PET-OMat-S (machine-learned potential) run on zinc-blende SiC, under 6 GPa finished: directionally averaged lattice thermal conductivity κL at 300 K = 498.5 W/(m·K), direction-averaged lattice contribution to the thermal conductivity at 300 K with every element isotopically pure = 588.9 W/(m·K) [experimental value: SiC (β, F-43m) at ambient pressure: thermal conductivity = 4.9 W/(cm K)]
PET-MAD-S 1.6 (machine-learned potential) run on InAlPAs (P3m1), +1.2% biaxial strain in the (0001) plane finished: directionally averaged lattice thermal conductivity κL at 300 K = 34.52 W/(m·K), lattice contribution to the thermal conductivity normal to the c axis at 300 K = 37.63 W/(m·K), κL,c(300 K) = 28.31 W/(m·K), direction-averaged lattice contribution to the thermal conductivity at 300 K with every element isotopically pure = 34.60 W/(m·K)
PET-OMAD-S (machine-learned potential) run on diamond (C), under 15 GPa finished: directionally averaged lattice thermal conductivity κL at 300 K = 2294 W/(m·K), direction-averaged lattice contribution to the thermal conductivity at 300 K with every element isotopically pure = 3001 W/(m·K) [experimental value: C (diamond, Fd-3m) at ambient pressure: thermal conductivity = 2000 W/(m K) (293 K)]
PET-OMat-S+D3(BJ) (machine-learned potential) run on CdCl2-type CdBr2 finished: directionally averaged lattice thermal conductivity κL at 300 K = 1.692 W/(m·K), lattice contribution to the thermal conductivity normal to the c axis at 300 K = 2.204 W/(m·K), κL,c(300 K) = 0.669 W/(m·K), direction-averaged lattice contribution to the thermal conductivity at 300 K with every element isotopically pure = 1.698 W/(m·K)
PBEsol run on w-BN finished: directionally averaged lattice thermal conductivity κL at 300 K = 696.1 W/(m·K), lattice contribution to the thermal conductivity normal to the c axis at 300 K = 714.0 W/(m·K), κL,c(300 K) = 660.3 W/(m·K), direction-averaged lattice contribution to the thermal conductivity at 300 K with every element isotopically pure = 1282 W/(m·K) [experimental value: BN (adamantine): thermal conductivity = 760 W/(m K) (single crystal, 298 K); BN (hexagonal (α-BN), P63/mmc): thermal conductivity = 2.9 W/(m K) (along c); BN (hexagonal, P63/mmc): thermal conductivity = 390 W/(m K) (in the basal plane, 298 K, bulk)]
PET-MAD-S 1.6 (machine-learned potential) run on MgZnO2 (P-6m2), -1% biaxial strain in the (0001) plane finished: directionally averaged lattice thermal conductivity κL at 300 K = 28.34 W/(m·K), lattice contribution to the thermal conductivity normal to the c axis at 300 K = 22.54 W/(m·K), κL,c(300 K) = 39.93 W/(m·K), direction-averaged lattice contribution to the thermal conductivity at 300 K with every element isotopically pure = 29.74 W/(m·K)
PBEsol run on β-cristobalite-type GeO2 (I-42d) (remark: doubtful) finished: directionally averaged lattice thermal conductivity κL at 300 K = 11.27 W/(m·K), lattice contribution to the thermal conductivity normal to the c axis at 300 K = 12.40 W/(m·K), κL,c(300 K) = 8.987 W/(m·K), direction-averaged lattice contribution to the thermal conductivity at 300 K with every element isotopically pure = 11.43 W/(m·K) [experimental value: GeO2 (P42/mnm): thermal conductivity = 52.9 W/(m K) (film, 1100 nm, along c, 300 K, time-domain thermoreflectance)]
PET-OMat-S (machine-learned potential) run on cubic perovskite KTaO3, under 20 GPa finished: directionally averaged lattice thermal conductivity κL at 300 K = 18.71 W/(m·K), direction-averaged lattice contribution to the thermal conductivity at 300 K with every element isotopically pure = 18.79 W/(m·K) [experimental value: KTaO3 (Pm-3m) at ambient pressure: thermal conductivity = 13.4 W/(m K) (300 K, 3-omega)]
PET-MAD-S 1.6 (machine-learned potential) run on NaCl-type BaSe, uniaxially strained by -1.5% along [110] finished: directionally averaged lattice thermal conductivity κL at 300 K = 9.111 W/(m·K), direction-averaged lattice contribution to the thermal conductivity at 300 K with every element isotopically pure = 9.368 W/(m·K)
PET-OMat-S (machine-learned potential) run on Li2ZrN2 (P-3m1), +1% uniaxial strain along [11-20] finished: directionally averaged lattice thermal conductivity κL at 300 K = 9.351 W/(m·K), lattice contribution to the thermal conductivity normal to the c axis at 300 K = 11.32 W/(m·K), κL,c(300 K) = 5.417 W/(m·K), direction-averaged lattice contribution to the thermal conductivity at 300 K with every element isotopically pure = 9.554 W/(m·K)
PBEsol run on rock-salt SrSe finished: directionally averaged lattice thermal conductivity κL at 300 K = 15.00 W/(m·K), direction-averaged lattice contribution to the thermal conductivity at 300 K with every element isotopically pure = 15.99 W/(m·K)
PBEsol run on zinc-blende InP (F-43m) finished: directionally averaged lattice thermal conductivity κL at 300 K = 67.84 W/(m·K), direction-averaged lattice contribution to the thermal conductivity at 300 K with every element isotopically pure = 68.60 W/(m·K) [experimental value: thermal conductivity = 68 W/(m K) (cubic, 300 K)]
PET-MAD-S 1.6 (machine-learned potential) run on Al2BAs3 (I-4m2) finished: directionally averaged lattice thermal conductivity κL at 300 K = 59.56 W/(m·K), lattice contribution to the thermal conductivity normal to the c axis at 300 K = 66.90 W/(m·K), direction-averaged lattice contribution to the thermal conductivity at 300 K with every element isotopically pure = 60.08 W/(m·K)
PET-OMat-S (machine-learned potential) run on LiBSiO4 (I-4), at 15 GPa finished: directionally averaged lattice thermal conductivity κL at 300 K = 37.85 W/(m·K), lattice contribution to the thermal conductivity normal to the c axis at 300 K = 37.61 W/(m·K), κL,c(300 K) = 38.34 W/(m·K), direction-averaged lattice contribution to the thermal conductivity at 300 K with every element isotopically pure = 38.60 W/(m·K)
PET-OMat-S (machine-learned potential) run on rock-salt SrTe (Fm-3m), (001) biaxial strain, ε = +0.8% finished: directionally averaged lattice thermal conductivity κL at 300 K = 7.098 W/(m·K), lattice contribution to the thermal conductivity normal to the c axis at 300 K = 6.811 W/(m·K), κL,c(300 K) = 7.673 W/(m·K), direction-averaged lattice contribution to the thermal conductivity at 300 K with every element isotopically pure = 7.311 W/(m·K)
PET-OMAD-S+D3(BJ) (machine-learned potential) run on ordered Mg0.5Cd0.5S (P3m1) finished: directionally averaged lattice thermal conductivity κL at 300 K = 9.233 W/(m·K), lattice contribution to the thermal conductivity normal to the c axis at 300 K = 10.08 W/(m·K), κL,c(300 K) = 7.535 W/(m·K), direction-averaged lattice contribution to the thermal conductivity at 300 K with every element isotopically pure = 9.502 W/(m·K)
PET-OMat-S (machine-learned potential) run on sellaite (MgF2) finished: directionally averaged lattice thermal conductivity κL at 300 K = 17.82 W/(m·K), lattice contribution to the thermal conductivity normal to the c axis at 300 K = 14.77 W/(m·K), κL,c(300 K) = 23.91 W/(m·K), direction-averaged lattice contribution to the thermal conductivity at 300 K with every element isotopically pure = 18.07 W/(m·K) [experimental value: thermal conductivity = 14.6 W/(m K) (329 K), thermal conductivity = 21 W/(m K) (single crystal, in the basal plane), thermal conductivity = 30 W/(m K) (single crystal, along c)]
PET-MAD-S 1.6 (machine-learned potential) run on GaB3P4 (P-43m) finished: directionally averaged lattice thermal conductivity κL at 300 K = 106.2 W/(m·K), direction-averaged lattice contribution to the thermal conductivity at 300 K with every element isotopically pure = 116.8 W/(m·K)
PBEsol run on zinc-blende CdTe (F-43m), under 1 GPa finished: directionally averaged lattice thermal conductivity κL at 300 K = 5.680 W/(m·K), direction-averaged lattice contribution to the thermal conductivity at 300 K with every element isotopically pure = 5.819 W/(m·K) [experimental value: CdTe (F-43m) at ambient pressure: thermal conductivity = 6.28 W/(m K) (lattice part)]
PET-MAD-S 1.6+D3(BJ) (machine-learned potential) run on wurtzite AlN (P63mc) finished: directionally averaged lattice thermal conductivity κL at 300 K = 296.6 W/(m·K), lattice contribution to the thermal conductivity normal to the c axis at 300 K = 297.8 W/(m·K), κL,c(300 K) = 294.3 W/(m·K), direction-averaged lattice contribution to the thermal conductivity at 300 K with every element isotopically pure = 297.0 W/(m·K) [experimental value: thermal conductivity = 2.85 W/(cm K) (wurtzite, 300 K, highest measured value), thermal conductivity = 2.85 W/(cm K), or 285 W/(m K) (2H), thermal conductivity = 285 W/(m K) (300 K)]
PET-MAD-S 1.6 (machine-learned potential) run on LuCuS2 (P3m1) finished: directionally averaged lattice thermal conductivity κL at 300 K = 5.064 W/(m·K), lattice contribution to the thermal conductivity normal to the c axis at 300 K = 5.737 W/(m·K), κL,c(300 K) = 3.717 W/(m·K), direction-averaged lattice contribution to the thermal conductivity at 300 K with every element isotopically pure = 5.082 W/(m·K)
PET-OMAD-S+D3(BJ) (machine-learned potential) run on rorisite (CaFCl) finished: directionally averaged lattice thermal conductivity κL at 300 K = 4.347 W/(m·K), lattice contribution to the thermal conductivity normal to the c axis at 300 K = 5.119 W/(m·K), κL,c(300 K) = 2.804 W/(m·K), direction-averaged lattice contribution to the thermal conductivity at 300 K with every element isotopically pure = 4.415 W/(m·K)
PBEsol run on calcium tantalum oxide (CaTa2O6) (P-31m) (remark: doubtful) finished: directionally averaged lattice thermal conductivity κL at 300 K = 4.622 W/(m·K), lattice contribution to the thermal conductivity normal to the c axis at 300 K = 5.612 W/(m·K), κL,c(300 K) = 2.642 W/(m·K), direction-averaged lattice contribution to the thermal conductivity at 300 K with every element isotopically pure = 4.634 W/(m·K)
PET-OMat-S (machine-learned potential) run on potassium lithium telluride (KLiTe) (P4/nmm), under 4 GPa finished: directionally averaged lattice thermal conductivity κL at 300 K = 4.944 W/(m·K), lattice contribution to the thermal conductivity normal to the c axis at 300 K = 6.066 W/(m·K), κL,c(300 K) = 2.700 W/(m·K), direction-averaged lattice contribution to the thermal conductivity at 300 K with every element isotopically pure = 5.236 W/(m·K)